{"compound": "ordered Ga0.4Al0.6P", "space_group": "R3m", "system": "4 GPa", "method": "DSH", "theoretical Eg [eV]": 2.26}
{"compound": "MoVSi3Ge", "space_group": "Cm", "system": "(100)-plane biaxial strain: +4.5%, cell clamped out of plane", "method": "DFT (PBEsol)", "theoretical Eg [eV]": 0.00}
{"compound": "MnPt5", "space_group": "Cmmm", "method": "DFT (PBEsol)", "theoretical Eg [eV]": 0.00}
{"compound": "Sc2Se2Te", "space_group": "Immm", "system": "+1% (100) biaxial strain", "method": "HSE12", "theoretical Eg [eV]": 1.72}
{"compound": "CdSe", "space_group": "R-3m", "method": "HSE06 hybrid DFT", "theoretical Eg [eV]": 1.07, "experiment": "CdSe (phase not stated): band gap 1.7 eV (n-type electrode)"}
{"compound": "MgGeP2O8", "space_group": "C2/m", "system": "uniaxial strain ∥ [001]: -1%", "method": "r2SCAN meta-GGA", "theoretical Eg [eV]": 4.30}
{"compound": "LuGeTe", "space_group": "P4/nmm", "method": "HSE06 hybrid DFT", "theoretical Eg [eV]": 0.00}
{"compound": "BiSCl", "space_group": "P63mc", "method": "HSE06@PBE", "theoretical Eg [eV]": 2.26, "experiment": "BiSCl (SbSI type, Pnma): band gap 1.89 eV"}
{"compound": "Ti2SiO6", "space_group": "P-31m", "method": "HSE06 hybrid DFT", "theoretical Eg [eV]": 2.79}
{"compound": "ordered CdS0.2Te0.8", "space_group": "Imm2", "method": "HSE06 hybrid DFT", "theoretical Eg [eV]": 1.33}
{"compound": "GaHgCuTe3", "space_group": "Cm", "method": "HSE06 hybrid DFT", "theoretical Eg [eV]": 0.50}
{"compound": "NbLaS4", "space_group": "C2/c", "method": "DFT (PBEsol)", "theoretical Eg [eV]": 0.32}
{"compound": "4H-GaSe", "system": "uniaxial strain ∥ [1-100]: -1%", "method": "GLLB-SC", "theoretical Eg [eV]": 1.88, "experiment": "GaSe (P63mc): band gap 2.3 eV (film, 3 layers, 77 K, scanning tunnelling spectroscopy)"}
{"compound": "N", "space_group": "Immm", "system": "at 6 GPa", "method": "rev-vdW-DF2", "theoretical Eg [eV]": 5.87, "experiment": "N2 (Pa-3): optical gap 8.5 eV (film, 6 K, VUV absorption)"}
{"compound": "Cu2GeS3", "space_group": "Imm2", "system": "uniaxial strain ∥ [001]: +2.4%", "method": "SOGGA", "theoretical Eg [eV]": 0.00, "experiment": "unstrained Cu2GeS3 (Cc): band gap 1.59 eV (exciton photoluminescence)"}
{"compound": "Al2B3N5", "space_group": "R3m", "system": "-2.25% biaxial strain in the (0001) plane, other dimensions held", "method": "HSE06 hybrid DFT", "theoretical Eg [eV]": 3.72}